{"formula": "Pt2Cu2Al", "sg": "R-3m", "case": "Pd(Pt), 1 in 14", "xc": "r2SCAN", "a-axis lattice constant [angstrom]": 2.726, "lattice parameter c [angstrom]": 32.10, "doped-site bond distance d_avg, averaged over the 12 nearest neighbours [angstrom]": 2.747, "ΔV/V (per-atom volumes) [%]": -0.110}
{"formula": "Fe3Ga2", "sg": "R-3m", "xc": "PBEsol", "a-axis lattice constant [angstrom]": 4.039, "lattice parameter c [angstrom]": 12.77}
{"formula": "SbAs3Te6", "sg": "P2_1/m", "case": "P(As) (site 1 of 3), 1 in 12", "xc": "r2SCAN+D3(BJ)", "a-axis lattice constant [angstrom]": 11.98, "lattice parameter b [angstrom]": 4.072, "lattice parameter c [angstrom]": 13.29, "doped-site bond distance d_avg, averaged over the 6 nearest neighbours [angstrom]": 2.788, "ΔV/V (per-atom volumes) [%]": -0.215}
{"formula": "CsCuCdSe2", "sg": "Cmme", "case": "S(Se), 1 in 12", "xc": "r2SCAN", "a-axis lattice constant [angstrom]": 6.667, "lattice parameter b [angstrom]": 14.67, "lattice parameter c [angstrom]": 6.090, "average distance from the impurity site to its closest neighbour [angstrom]": 2.135, "ΔV/V (per-atom volumes) [%]": -0.902}
{"formula": "Ag2Cu3Al2", "sg": "P3m1", "case": "Pd(Ag) (next to 9 Ag and 3 Al), 6.25% Pd", "xc": "r2SCAN", "a-axis lattice constant [angstrom]": 2.789, "lattice parameter c [angstrom]": 29.62, "doped-site bond distance d_avg, averaged over the 12 nearest neighbours [angstrom]": 2.816, "ΔV/V (per-atom volumes) [%]": -0.308}
{"formula": "Zn4SSe2Te", "sg": "Amm2", "case": "Hg(Zn) (next to 2 Se and 2 Te), 1 in 16", "xc": "r2SCAN", "a-axis lattice constant [angstrom]": 4.062, "lattice parameter b [angstrom]": 8.138, "lattice parameter c [angstrom]": 11.48, "doped-site bond distance d_avg, averaged over the 4 nearest neighbours [angstrom]": 2.664, "ΔV/V (per-atom volumes) [%]": 1.638}
{"formula": "AlB2PAs2", "sg": "Imm2", "xc": "r2SCAN", "a-axis lattice constant [angstrom]": 3.519, "lattice parameter b [angstrom]": 10.56, "lattice parameter c [angstrom]": 5.098}
{"formula": "CuInSTe", "sg": "Cc", "xc": "HSE06", "a-axis lattice constant [angstrom]": 8.341, "lattice parameter b [angstrom]": 8.343, "lattice parameter c [angstrom]": 7.245, "ρ [g/cm³]": 5.463, "average nearest-neighbor distance [angstrom]": 2.450, "lattice angle β of the conventional cell [degrees]": 125.4}
{"formula": "CeIrSn", "sg": "P-62m", "case": "Au(Ir) (next to 3 Ce and 6 Sn), 1 in 9", "xc": "PBEsol", "a-axis lattice constant [angstrom]": 7.420, "lattice parameter c [angstrom]": 4.052, "doped-site bond distance d_avg, averaged over the 9 nearest neighbours [angstrom]": 2.918, "ΔV/V (per-atom volumes) [%]": 1.306}
{"formula": "FeNiZn2", "sg": "P4/mmm", "case": "Au(Ni), 1 in 8", "xc": "r2SCAN", "a-axis lattice constant [angstrom]": 2.623, "lattice parameter c [angstrom]": 7.201, "doped-site bond distance d_avg, averaged over the 12 nearest neighbours [angstrom]": 2.622, "ΔV/V (per-atom volumes) [%]": 2.209}
{"formula": "WAlO4", "sg": "Cmmm", "case": "Sc(W), 1 in 4", "xc": "r2SCAN", "a-axis lattice constant [angstrom]": 6.359, "lattice parameter b [angstrom]": 6.528, "lattice parameter c [angstrom]": 2.943, "doped-site bond distance d_avg, averaged over the 6 nearest neighbours [angstrom]": 2.068, "ΔV/V (per-atom volumes) [%]": 2.471}
{"formula": "NbPt6In", "sg": "P4/mmm", "case": "W substituting for Nb, 1 in 4", "xc": "r2SCAN", "a-axis lattice constant [angstrom]": 3.990, "lattice parameter c [angstrom]": 7.990, "doped-site bond distance d_avg, averaged over the 12 nearest neighbours [angstrom]": 2.763, "ΔV/V (per-atom volumes) [%]": -0.230}
{"formula": "YCu3Al2", "sg": "Cmcm", "xc": "r2SCAN", "a-axis lattice constant [angstrom]": 9.479, "lattice parameter b [angstrom]": 7.958, "lattice parameter c [angstrom]": 5.177}
{"formula": "Ca4MgGa3", "sg": "P4/mmm", "case": "Ge(Ga) (site 1 of 3), 1 in 12", "xc": "r2SCAN", "a-axis lattice constant [angstrom]": 5.247, "lattice parameter c [angstrom]": 7.381, "doped-site bond distance d_avg, averaged over the 8 nearest neighbours [angstrom]": 3.139, "ΔV/V (per-atom volumes) [%]": -0.309}
{"formula": "Ca3AuAl3Ge2", "sg": "P31m", "case": "Tl(Al), 1 in 9", "xc": "r2SCAN", "a-axis lattice constant [angstrom]": 7.027, "lattice parameter c [angstrom]": 4.401, "doped-site bond distance d_avg, averaged over the 12 nearest neighbours [angstrom]": 3.132, "ΔV/V (per-atom volumes) [%]": 2.019}
{"formula": "Y2O2BrI", "sg": "P4mm", "xc": "r2SCAN+D3(BJ)", "a-axis lattice constant [angstrom]": 3.877, "lattice parameter c [angstrom]": 8.761}
{"formula": "Ca2SnGeSe4", "sg": "P2/m", "xc": "r2SCAN", "a-axis lattice constant [angstrom]": 7.237, "lattice parameter b [angstrom]": 4.174, "lattice parameter c [angstrom]": 7.278}
{"formula": "AlB3P2As2", "sg": "P3m1", "xc": "r2SCAN", "a-axis lattice constant [angstrom]": 3.404, "lattice parameter c [angstrom]": 11.66}
{"formula": "InAl3P2As2", "sg": "Amm2", "xc": "r2SCAN", "a-axis lattice constant [angstrom]": 4.005, "lattice parameter b [angstrom]": 8.044, "lattice parameter c [angstrom]": 11.36}
{"formula": "TaZn2", "sg": "P6_3/mmc", "xc": "r2SCAN", "a-axis lattice constant [angstrom]": 5.008, "lattice parameter c [angstrom]": 8.036, "observed": "a = 5.07, c = 8.21 Å (MgZn2 type (C14))"}
{"formula": "Ba2Nb2O7", "sg": "Cmc2_1", "xc": "HSE06", "a-axis lattice constant [angstrom]": 3.971, "lattice parameter b [angstrom]": 6.091, "lattice parameter c [angstrom]": 13.90}
{"formula": "ScPd8", "sg": "C2/m", "xc": "r2SCAN", "a-axis lattice constant [angstrom]": 9.233, "lattice parameter b [angstrom]": 8.356, "lattice parameter c [angstrom]": 3.930, "ρ [g/cm³]": 10.84, "average nearest-neighbor distance [angstrom]": 2.778, "Sc–neighbour distance averaged over the 12 closest atoms [angstrom]": 2.781}
{"formula": "Pt2CuAl3", "sg": "P-4m2", "xc": "r2SCAN", "a-axis lattice constant [angstrom]": 4.158, "lattice parameter c [angstrom]": 11.63}
{"formula": "Sr5BiAs2", "sg": "Fmmm", "xc": "r2SCAN", "a-axis lattice constant [angstrom]": 12.16, "lattice parameter b [angstrom]": 12.17, "lattice parameter c [angstrom]": 14.89}
{"formula": "CuInSnS4", "sg": "Imma", "case": "Cd(In), 1 in 4", "xc": "r2SCAN", "a-axis lattice constant [angstrom]": 7.387, "lattice parameter b [angstrom]": 7.482, "lattice parameter c [angstrom]": 10.55, "doped-site bond distance d_avg, averaged over the 6 nearest neighbours [angstrom]": 2.654, "ΔV/V (per-atom volumes) [%]": 0.080}
{"formula": "anti-K2NiF4-type K4OBr2", "xc": "r2SCAN", "a-axis lattice constant [angstrom]": 5.141, "lattice parameter c [angstrom]": 16.52, "observed": "a = 5.145, c = 16.527 Å (anti-K2NiF4 type)"}
{"formula": "Pd12Au3Sb", "sg": "P4/mmm", "case": "Pt substituting for Au (site 1 of 2), 1 in 6", "xc": "r2SCAN", "a-axis lattice constant [angstrom]": 3.996, "lattice parameter c [angstrom]": 15.65, "doped-site bond distance d_avg, averaged over the 12 nearest neighbours [angstrom]": 2.779, "ΔV/V (per-atom volumes) [%]": -0.435}
{"formula": "HfRh2Ga", "sg": "P4/mmm", "case": "Au(Rh), 1 in 16", "xc": "r2SCAN", "a-axis lattice constant [angstrom]": 4.180, "lattice parameter c [angstrom]": 3.552, "doped-site bond distance d_avg, averaged over the 12 nearest neighbours [angstrom]": 2.853, "ΔV/V (per-atom volumes) [%]": 1.216}
{"formula": "PdAuSb4", "sg": "P4/mmm", "xc": "PBEsol", "a-axis lattice constant [angstrom]": 4.670, "lattice parameter c [angstrom]": 6.750, "ρ [g/cm³]": 8.915, "average nearest-neighbor distance [angstrom]": 2.859, "Au–neighbour distance averaged over the 8 closest atoms [angstrom]": 2.915}
{"formula": "K2LiScCl6", "sg": "I4/m", "case": "Cs substituting for K, 1 in 10", "xc": "r2SCAN", "a-axis lattice constant [angstrom]": 6.991, "lattice parameter c [angstrom]": 10.26, "doped-site bond distance d_avg, averaged over the 8 nearest neighbours [angstrom]": 3.484, "ΔV/V (per-atom volumes) [%]": 1.228}
{"formula": "Mo2PtC", "sg": "P-3m1", "case": "S substituting for C, 1 in 9", "xc": "r2SCAN", "a-axis lattice constant [angstrom]": 2.932, "lattice parameter c [angstrom]": 7.098, "doped-site bond distance d_avg, averaged over the 6 nearest neighbours [angstrom]": 2.272, "ΔV/V (per-atom volumes) [%]": 2.028}
{"formula": "NdCoAsO", "sg": "P4/nmm", "xc": "PBEsol", "a-axis lattice constant [angstrom]": 3.889, "lattice parameter c [angstrom]": 8.162, "ρ [g/cm³]": 7.913, "average nearest-neighbor distance [angstrom]": 2.287, "minimum distance between any two atoms [angstrom]": 2.275, "observed": "a = 3.965, c = 8.277 Å (polycrystal, X-ray diffraction)"}